Calculated properties

Task: estimate the r²SCAN+U, with HSE06's ε∞ result for Fe9Ga2O12 in P-1.
Answer: highest vibration at Γ, with the longitudinal shift 616 cm⁻¹ and static birefringence 0.37

Task: estimate the r2SCAN result for W3Ti in Fm-3m.
Answer: density 15.77 g/cm³, energy above competing phases 35 meV/atom, cohesive energy 7.19 eV/atom and states at Fermi level 0.78 per eV per atom

Q: What does r²SCAN+rVV10 give for a (1 1 -1) slab of ZnCu2SiSe2S2 in C2?
A: The surface energy is 0.6 J/m².

Task: estimate the rev-vdW-DF2 result for CdRh2Th2 in P4/mbm.
Answer: energy of formation -0.8 eV per atom

Task: estimate the r2SCAN result for rock-salt InAs in Fm-3m.
Answer: spread of the superconducting gap over the Fermi surface in r2SCAN, with any correction for spin-orbit coupling 55 %, London penetration depth without defects in r2SCAN, with any correction for spin-orbit coupling 42 nm, coherence length without defects in r2SCAN, with any correction for spin-orbit coupling 60 nm, product of λ and the phonons' mean square energy in r2SCAN, with any correction for spin-orbit coupling 147 meV² and logarithmic mean energy of the phonons that couple in r2SCAN, with any correction for spin-orbit coupling 9.7 meV

Q: What does PBEsol give for Al2CaO4 in P2_1/m?
A: The volume is 10 Å³ per atom.
As measured, Al2CaO4 (P21/c) has a volume of 12.76 Å³/atom (diffraction).

Q: What does r²SCAN+U give for A-site-ordered perovskite Fe4Cu3NdO12?
A: The shear modulus is 103 GPa and the Young's modulus is 266 GPa.

Q: What does r²SCAN+rVV10 give for Hf4Ba5S13 in I4/mmm?
A: The density is 5.39 g/cm³, the energy above competing phases is 14 meV/atom and the cohesive energy is 5.72 eV/atom.

Task: estimate the r2SCAN result for BiY2O2 in I4/mmm.
Answer: bulk modulus 76 GPa

Task: estimate the r²SCAN+U result for V2Cu2CaO8 in P2_1/c.
Answer: free path beyond which half of the heat is carried at 300 K by the Boltzmann equation in r2SCAN+U 14.9 nm and share of the heat-carrying phonons' scattering that is by four-phonon collisions at 300 K by the Boltzmann equation in r2SCAN+U 17.0 %

Task: estimate the r²SCAN+DMFT at 600 K with a fixed double counting, paramagnetic, with an assumed rate for phonons result for GaZnCo2 in I4/mmm (remark: with mostly assumed scattering).
Answer: resistivity at 600 K by DMFT 32 μΩ cm

Q: What does HSE06 give for Ga2Hg5S8 in I-4m2?
A: The calculated band gap is 1.5 eV.

Task: estimate the r²SCAN+rVV10 result for a (0 0 1) slab of SnCu2 in P4/nmm.
Answer: surface energy 1.0 J/m²

Q: What does HSE06 give for CaB2C6 in Amm2?
A: The calculated least direct gap is 0.94 eV.

Q: What does r2SCAN give for Ga6TiLi in P4/mmm?
A: The volume is 16 Å³ per atom.

Task: estimate the r²SCAN with independent particles and HSE06's gap, at 589 nm result for CdBe4Te5 in I-4 (gap: HSE06, wavelength: 589, thickness: 500).
Answer: refractive index at 589 nm, if that lies below the direct gap 2.825 and birefringence at 589 nm, if that lies below the direct gap 0.017

Task: estimate the strained cells' stresses (r²SCAN+rVV10) result for In2CaP2 in P6_3/mmc.
Answer: longitudinal modulus, as AMSET was given it 116 GPa

Task: estimate the Boltzmann equation in r²SCAN+U result for LiNi3O4 in C2/m (remark: without scattering by spins).
Answer: ratio of the best direction's lattice thermal conductivity to the worst's at 300 K by the Boltzmann equation in r2SCAN+U 1.30, lattice thermal conductivity in its worst direction at 300 K by the Boltzmann equation in r2SCAN+U 9.35 W/(m K), mean lattice thermal conductivity at 300 K by the Boltzmann equation in r2SCAN+U 10.84 W/(m K) and mean lattice thermal conductivity in r2SCAN+U at 300 K in grains of 20 nm 4.3 W/(m K)

Task: estimate the r2SCAN result for HfS2O8 in Pnma.
Answer: electronic permittivity by r2SCAN 3.15

Task: estimate the r²SCANh result for Ti3GeO8 in Amm2.
Answer: static permittivity 73

Q: What does r²SCAN+rVV10 give for wolframite TaInO4 in P2/c?
A: The density is 8.31 g/cm³, the energy above competing phases is -62 meV/atom and the cohesive energy is 6.41 eV/atom.

Task: estimate the r2SCAN result for Y2O4 in P-3m1.
Answer: density 4.91 g/cm³, energy above competing phases 125 meV/atom and cohesive energy 6.37 eV/atom

Q: What does r²SCANh, of the electrons alone, at long wavelengths give for Dy2O2S in P-3m1?
A: The birefringence is 0.006 and the refractive index is 2.145.

Q: What does r2SCAN give for Pt3Te2 in R32?
A: The net moment is 0.0 μB per atom.

Q: What does r2SCAN give for Al2Ru3Si in Immm?
A: The energy of formation is -0.8 eV per atom.

Task: estimate the r2SCAN result for B2 ZnZr.
Answer: phonon-limited resistivity at 300 K along the best direction in r2SCAN, with any correction for spin-orbit coupling 28.21 μΩ cm

Q: What does r2SCAN give for the (100) surface of cubic perovskite BaNbO3 in Pm-3m?
A: The work function is 1.8 eV.

Q: What does a fit to the RPA's screening (on r²SCAN's bands) give for BaAg2SnS4 in I222?
A: The inverse range of the screening is 1.25 Å⁻¹.

Q: What does r2SCAN give for Ni3Fe2 in C2/m?
A: The width of the hyperbolic range of photon energy is 0.00 eV, the chroma C* is 2, the lightness L* is 83.7, the redness a* is 0.00, the yellowness b* is 2 and the least plasma energy over polarisations is 6.21 eV.

Task: estimate the RPBE result for Sc2O in I4_1/amd (compare: mixture).
Answer: volume in RPBE 16.17 Å³ per atom and formation energy in RPBE -1.835 eV per atom

Q: What does r²SCAN+rVV10 give for GaZnPS in R3m (temperature: 300, grain: 20)?
A: The lattice thermal conductivity in its best direction at 300 K by the Boltzmann equation in r2SCAN is 36.00 W/(m K), the mean lattice thermal conductivity with one isotope of each element at 300 K by the Boltzmann equation in r2SCAN is 36.02 W/(m K), the share of the heat-carrying phonons' scattering that is by four-phonon collisions at 300 K by the Boltzmann equation in r2SCAN is 11.6 %, the free path beyond which half of the heat is carried at 300 K by the Boltzmann equation in r2SCAN is 463.0 nm, the lattice thermal conductivity along a at 300 K by the Boltzmann equation in r2SCAN is 33.45 W/(m K) and the lattice thermal conductivity along b at 300 K by the Boltzmann equation in r2SCAN is 33.45 W/(m K).

Q: What does r2SCAN give for HgCuAgGeTe4 in I-4?
A: The shear modulus is 18 GPa and the Young's modulus is 47 GPa.